Computed values

crystal, symmetry, experimental value, method, result
NaCu2Si, No. 166, -, DFT-PBE, net magnetization 0.00 μB/atom
barium carbide, No. 166, BaC2 (I4/mmm): formation enthalpy = -74.057 kJ/mol (298 K), r²SCAN+rVV10, formation enthalpy -0.06 eV atom⁻¹
Bi2O2(TeO3), Aem2, band gap = 3.21 eV, DD-r²SCANH with spin-orbit coupling, calculated electronic band gap 3.63 eV
Ba3Au, No. 71, -, anisotropic Eliashberg theory in PBEsol, superconducting critical temperature T_c (anisotropic Migdal–Eliashberg) 0.0 K